At the r²SCAN level, ZrGeO4 in I41/a shows a gap slope with pressure of 23.6 meV/GPa, a computed gap slope with log volume of -5.31 eV, a computed least direct gap slope with log volume of -4.74 eV and a hydrostatic bulk modulus of 225 GPa. Measurements on ZrGeO4 (I41/a) find a bulk modulus of 238 GPa. According to r²SCAN, monoclinic YAg3P2S8 in C2/c, #15 has a gap slope with pressure of -12.8 meV/GPa, a computed gap slope with log volume of 0.50 eV, a computed least direct gap slope with log volume of 0.59 eV and a hydrostatic bulk modulus of 39.3 GPa. At the r²SCAN+rVV10 level, PtTe2S6 in C2/m shows a gap slope with pressure of -136 meV/GPa, a computed gap slope with log volume of 2.76 eV, a computed least direct gap slope with log volume of 3.14 eV and a hydrostatic bulk modulus of 20.2 GPa. According to r²SCAN+rVV10, monoclinic Ga2AlTe3 in C2/m, #12 has a gap slope with pressure of -95.2 meV/GPa, a computed gap slope with log volume of 1.80 eV, a computed least direct gap slope with log volume of 1.10 eV and a hydrostatic bulk modulus of 18.9 GPa. At the r²SCAN level, orthorhombic AgAlS2 in Pna2_1, #33 shows a gap slope with pressure of 43.6 meV/GPa, a computed gap slope with log volume of -3.00 eV, a computed least direct gap slope with log volume of -3.00 eV and a hydrostatic bulk modulus of 68.8 GPa. According to r²SCAN+rVV10, monoclinic PtInF6 in C2/m, #12 has a gap slope with pressure of -9.3 meV/GPa, a computed gap slope with log volume of 0.34 eV, a computed least direct gap slope with log volume of 1.94 eV, a log moment slope with log volume of 0.00 and a hydrostatic bulk modulus of 36.5 GPa. At the r²SCAN+rVV10 level, YInTeSe in R3m shows a gap slope with pressure of -208 meV/GPa, a computed gap slope with log volume of 6.65 eV, a computed least direct gap slope with log volume of 4.35 eV and a hydrostatic bulk modulus of 32.0 GPa. According to r²SCAN+rVV10, monoclinic Al2Te3 in Cc, #9 has a gap slope with pressure of -102 meV/GPa, a computed gap slope with log volume of 3.08 eV, a computed least direct gap slope with log volume of 2.53 eV and a hydrostatic bulk modulus of 30.3 GPa. At the r²SCAN level, monoclinic SrV2O6 in C2/c, #15 shows a gap slope with pressure of 15.9 meV/GPa, a computed gap slope with log volume of -0.44 eV, a computed least direct gap slope with log volume of -0.31 eV and a hydrostatic bulk modulus of 27.7 GPa. At the r²SCAN+U level, CaNi2F6 in P-31m shows a gap slope with pressure of 7.0 meV/GPa, a computed gap slope with log volume of -0.60 eV, a computed least direct gap slope with log volume of -0.52 eV, a log moment slope with log volume of -0.01 and a hydrostatic bulk modulus of 85.4 GPa. At the r²SCAN level, trigonal RbInMo2O8 in P-3m1, #164 shows a gap slope with pressure of 23.8 meV/GPa, a computed gap slope with log volume of -0.65 eV, a computed least direct gap slope with log volume of -0.65 eV and a hydrostatic bulk modulus of 27.2 GPa. At the r²SCAN+rVV10 level, triclinic ZnInAlTe3Se in P1, #1 shows a gap slope with pressure of -62.3 meV/GPa, a computed gap slope with log volume of 2.23 eV and a hydrostatic bulk modulus of 35.8 GPa. At the r²SCAN+rVV10 level, monoclinic Cs2Hg3I8 in Cm, #8 shows a gap slope with pressure of -66.4 meV/GPa, a computed gap slope with log volume of 0.66 eV, a computed least direct gap slope with log volume of 0.66 eV and a hydrostatic bulk modulus of 9.9 GPa. At the r²SCAN level, monoclinic La5Ta2O12 in C2/m, #12 shows a gap slope with pressure of -6.5 meV/GPa, a computed gap slope with log volume of 0.92 eV, a computed least direct gap slope with log volume of 0.95 eV, a log moment slope with log volume of 0.84 and a hydrostatic bulk modulus of 142 GPa. According to r²SCAN, tetragonal SnRuSbO6 in P4_2nm, #102 has a gap slope with pressure of 28.6 meV/GPa, a computed gap slope with log volume of -6.29 eV, a computed least direct gap slope with log volume of -6.33 eV, a log moment slope with log volume of 0.28 and a hydrostatic bulk modulus of 220 GPa. At the r²SCAN level, filled skutterudite ThRu4P12 shows a gap slope with pressure of -1.2 meV/GPa, a computed gap slope with log volume of 0.21 eV, a computed least direct gap slope with log volume of 2.93 eV and a hydrostatic bulk modulus of 178 GPa. According to r²SCAN, monoclinic CaZrSiO5 in C2/c, #15 has a gap slope with pressure of 7.0 meV/GPa, a computed gap slope with log volume of -0.75 eV, a computed least direct gap slope with log volume of -1.12 eV and a hydrostatic bulk modulus of 107 GPa. At the r²SCAN+U level, Mn3OF8 in Cc shows a gap slope with pressure of 8.5 meV/GPa, a computed gap slope with log volume of -0.29 eV, a computed least direct gap slope with log volume of -1.11 eV, a log moment slope with log volume of 0.07 and a hydrostatic bulk modulus of 34.2 GPa. At the r²SCAN level, orthorhombic LaCuO3 in Ama2, #40 shows a gap slope with pressure of 15.0 meV/GPa, a computed gap slope with log volume of -1.84 eV, a computed least direct gap slope with log volume of -1.49 eV and a hydrostatic bulk modulus of 123 GPa. According to r²SCAN+rVV10, monoclinic Ba6Te3Se2S in C2/m, #12 has a gap slope with pressure of -53.6 meV/GPa, a computed gap slope with log volume of 1.97 eV, a computed least direct gap slope with log volume of 1.85 eV and a hydrostatic bulk modulus of 36.8 GPa. At the r²SCAN+U level, CrTa2O5N in P1 shows a gap slope with pressure of -3.7 meV/GPa, a computed gap slope with log volume of 0.86 eV, a computed least direct gap slope with log volume of 0.75 eV, a log moment slope with log volume of 0.25 and a hydrostatic bulk modulus of 232 GPa. According to r²SCAN+rVV10, Y2AgAuS4 in P-6m2 has a gap slope with pressure of -63.2 meV/GPa, a computed gap slope with log volume of 3.35 eV, a computed least direct gap slope with log volume of 3.68 eV and a hydrostatic bulk modulus of 53.1 GPa. According to r²SCAN+U, monoclinic Ca2Mn3O8 in C2/m, #12 has a gap slope with pressure of 18.6 meV/GPa, a computed gap slope with log volume of -2.66 eV, a computed least direct gap slope with log volume of -2.44 eV, a log moment slope with log volume of 0.42 and a hydrostatic bulk modulus of 143 GPa. In experiments on it, the bulk modulus is 136.8 GPa (monoclinic layered, 290 K, high-pressure neutron powder diffraction). At the r²SCAN level, triclinic Sr2MnAlS5 in P1, #1 shows a gap slope with pressure of -32.4 meV/GPa, a computed gap slope with log volume of 1.56 eV, a computed least direct gap slope with log volume of 0.98 eV, a log moment slope with log volume of 0.20 and a hydrostatic bulk modulus of 48.1 GPa. At the r²SCAN level, monoclinic CaY2RhO6 in P2_1/c, #14 shows a gap slope with pressure of -17.8 meV/GPa, a computed gap slope with log volume of 2.65 eV, a computed least direct gap slope with log volume of 1.50 eV, a log moment slope with log volume of 0.12 and a hydrostatic bulk modulus of 148 GPa. According to r²SCAN, tetragonal Cu2Te2O5Cl2 in P-4, #81 has a gap slope with pressure of -2.5 meV/GPa, a computed gap slope with log volume of 0.06 eV, a computed least direct gap slope with log volume of -0.27 eV, a log moment slope with log volume of 0.13 and a hydrostatic bulk modulus of 25.5 GPa. At the r²SCAN+rVV10 level, triclinic CuC4N10H10Cl2 in P-1, #2 shows a gap slope with pressure of -86.8 meV/GPa, a computed gap slope with log volume of 1.68 eV, a computed least direct gap slope with log volume of 1.56 eV and a hydrostatic bulk modulus of 19.4 GPa. At the r²SCAN level, hexagonal ZnO in P6_3mc, #186 shows a gap slope with pressure of 9.5 meV/GPa, a computed gap slope with log volume of -1.43 eV, a computed least direct gap slope with log volume of -1.43 eV and a hydrostatic bulk modulus of 150 GPa. When ZnO (wurtzite, P63mc) is measured, the pressure slope of the gap is 24.7 meV/GPa (6 K, A valence band) and the bulk modulus is 142.6 GPa (x-ray diffraction under pressure). According to r²SCAN+U, tetragonal GeVO4 in I-4, #82 has a gap slope with pressure of 39.7 meV/GPa, a computed gap slope with log volume of -0.66 eV, a computed least direct gap slope with log volume of 0.14 eV, a log moment slope with log volume of 0.00 and a hydrostatic bulk modulus of 16.7 GPa. According to r²SCAN+rVV10, orthorhombic C12H8INO2 in Fdd2, #43 has a gap slope with pressure of -154 meV/GPa, a computed gap slope with log volume of 1.99 eV, a computed least direct gap slope with log volume of 1.45 eV and a hydrostatic bulk modulus of 12.9 GPa. According to r²SCAN+U, monoclinic Y2CoGeO6 in P2_1/c, #14 has a gap slope with pressure of -6.0 meV/GPa, a computed gap slope with log volume of 1.14 eV, a computed least direct gap slope with log volume of 1.01 eV, a log moment slope with log volume of 0.00 and a hydrostatic bulk modulus of 189 GPa. According to r²SCAN+rVV10, orthorhombic Cu2O(SeO3)2 in Pba2, #32 has a gap slope with pressure of 8.7 meV/GPa, a computed gap slope with log volume of -0.31 eV, a computed least direct gap slope with log volume of -0.35 eV and a hydrostatic bulk modulus of 36.2 GPa.